Formula, Symmetry, Case, Functional, Remark, Result, measured
Zr2ZnAl, I4/mmm, "(100) surface, 8.6 Å film", r2SCAN, -, D(E) averaged from about 0.2 eV below to about 0.2 eV above EF 0.900 states/eV per atom, -
VNbSc2O8, Amm2, -, PBEsol, -, ΔEf -3.0 eV per atom, -
MnN, Fm-3m, -, HISS, not the ground state, largest local spin magnetic moment μ_spin 3.635 μB, "MnN (theta-MnN, tetragonally distorted NaCl type, I4/mmm): ordered moment = 3.3 μB (for Mn, 300 K, neutron powder diffraction)"
(100)-oriented Ga2Co2Y surface, I4/mmm, t_film = 4.0 Å, HSEsol, doubtful, total magnetic moment per atom 0.5 μB/atom, -
hcp Er, -, -, PBEsol, -, D(E) averaged from about 0.2 eV below to about 0.2 eV above EF 8.189 states/eV per atom; average electron speed at the Fermi level 0.510 10⁵ m/s; spin polarisation in the vicinity of the Fermi level -87.55 %; largest local spin magnetic moment μ_spin 2.332 μB, "ordered moment = 9 μB (hcp, for Er, neutron diffraction)"
ordered Mg0.5Zn0.125Hg0.375F, R-3m, -, PBEsol, -, maximum phonon frequency at Γ (simulation cell) 507.8 1/cm, -
Rh5AlTa2, P4/mmm, far configuration, r2SCAN, -, minimum Al–Al separation 3.691 Å, -
In4Ga3P2As5, R3m, "neutral P interstitial, 42-atom cell, from the pure elements", r2SCAN, -, defect formation enthalpy ΔHf 2.1 eV, -
(11-20)-oriented BiRhBaO6 surface, P312, t_film = 10.8 Å, LDA, -, ionization potential (IP) 6.0 eV, -
Al4Co4RuSi, Amm2, -, r2SCAN, -, D(E) averaged from about 0.4 eV below to about 0.4 eV above EF 0.361 states/eV per atom, -
4H-SnS2, -, -, TASK, -, calculated widest DOS gap near the Fermi level EF 2.077 eV; calculated energy of the lowest unoccupied state relative to the highest occupied state 2.077 eV, "band gap = 2.22 eV (4-layer polytype, optical absorption)"
(10-11)-oriented Co6Ru surface, R-3, t_film = 4.1 Å, r2SCAN, -, D(E) averaged from about 0.2 eV below to about 0.2 eV above EF 0.914 states/eV per atom; spin polarisation in the vicinity of the Fermi level -71.75 %; largest local spin magnetic moment μ_spin 2.159 μB, -